First-principles data

## Hf4GaGe (P4/nbm, #125), (1+1) SL
r2SCAN results
mean atomic volume: 19.3 A^3/atom

## Mo2IrCo (I4/mmm)
N12 results
mean atomic volume: 13.7 A^3/atom

## ZrIr2Sn (Cmcm, #63)
PET-OMAD-S (machine-learned potential) results
mean atomic volume: 17.6 A^3/atom

## Ba2PtAu (R3m, #160)
PET-OMat-S (machine-learned potential) results
mean atomic volume: 41.1 A^3/atom

## CoNiSi2 (P21/m, #11), (1+1) SL
SOGGA results
mean atomic volume: 11.5 A^3/atom

## Ba2Cu2AsSb (Pmma, #51)
PET-OMat-S (machine-learned potential) results
mean atomic volume: 27.7 A^3/atom

## AlB2-type YB2
HSE06 results
mean atomic volume: 12.0 A^3/atom
experiment: volume = 11.98 Å³/atom (diffraction)

## OsRuN4 (Pmn21), 2 + 2 superlattice
PBEsol results
mean atomic volume: 8.9 A^3/atom

## Ti2Nb2C3 (C2/m, #12)
PET-OMAD-S (machine-learned potential) results
mean atomic volume: 11.8 A^3/atom

## Cr2P (Fm-3m, #225)
PET-OMat-S (machine-learned potential) results
mean atomic volume: 13.9 A^3/atom
experiment: Cr2P (Imm2): volume = 12.10 Å³/atom (diffraction)

## MoP (P63/mmc, #194)
PBEsol results
mean atomic volume: 14.2 A^3/atom
experiment: MoP (P-6m2): volume = 14.35 Å³/atom (diffraction)

## CsAuHgTeSe (Aem2, #39), (1+1) SL
r2SCAN results
mean atomic volume: 35.1 A^3/atom

## CsNaZn2AsP (P4mm, #99), (1+1) SL
PET-OMat-S (machine-learned potential) results
mean atomic volume: 26.3 A^3/atom

## Rh6CoNi (Pmma, #51), (2+2) SL
MACE-MPA-0 (machine-learned potential) results
mean atomic volume: 13.6 A^3/atom

## WPtRhCo (Ama2, #40), (1+1) SL
SevenNet-0 (machine-learned potential) results
mean atomic volume: 14.1 A^3/atom

## MgCN2 (R-3m, #166)
r2SCAN results
mean atomic volume: 10.8 A^3/atom

## ZrSi2 (Cmcm)
r2SCAN results
mean atomic volume: 16.8 A^3/atom
experiment: volume = 16.79 Å³/atom (diffraction)

## CdCN2 (R-3m)
r2SCAN results
mean atomic volume: 13.2 A^3/atom
experiment: volume = 13.10 Å³/atom (diffraction)

## Ti2PdIrSiGe (Pm), 1 + 1 superlattice
PBEsol results
mean atomic volume: 14.7 A^3/atom

## AgGa3AsPSe2 (Pm, #6), (2+2) SL
PET-MAD-S 1.6 (machine-learned potential) results
mean atomic volume: 23.2 A^3/atom

## ZnSnTe2 (R-3m, #166), (1+1) SL
r2SCAN results
mean atomic volume: 27.5 A^3/atom

## Fe2CoPt (P-6m2, #187)
optB88-vdW results
mean atomic volume: 12.9 A^3/atom

## Fe6ScAlN (P4/mmm, #123), (2+2) SL
MACE-MPA-0 (machine-learned potential) results
mean atomic volume: 11.6 A^3/atom

## LuSe2 (P4/nmm, #129)
PET-OMat-S (machine-learned potential) results
mean atomic volume: 21.9 A^3/atom

## CoPt3 (Pm-3m, #221)
r2SCAN results
mean atomic volume: 14.5 A^3/atom
experiment: volume = 14.06 Å³/atom (diffraction)

## HfFeIrAl (F-43m)
HSE06 results
mean atomic volume: 14.4 A^3/atom

## MoWIrCo (P4/mmm), 2 + 2 superlattice
PBEsol results
mean atomic volume: 13.7 A^3/atom

## Cd2HgSe2Te (Imm2, #44)
PBEsol results
mean atomic volume: 30.2 A^3/atom

## MoWIr2Co4 (Amm2, #38), (1+1) SL
MACE-MPA-0 (machine-learned potential) results
mean atomic volume: 12.8 A^3/atom

## YRhIn2 (Cmcm, #63)
r2SCAN results
mean atomic volume: 21.7 A^3/atom

## RbAgC2 (P42/mmc, #131)
HSE06 results
mean atomic volume: 28.4 A^3/atom

## wurtzite GaAs (P63mc, #186)
r2SCAN0 results
mean atomic volume: 22.3 A^3/atom
experiment: GaAs (F-43m): volume = 22.59 Å³/atom (diffraction)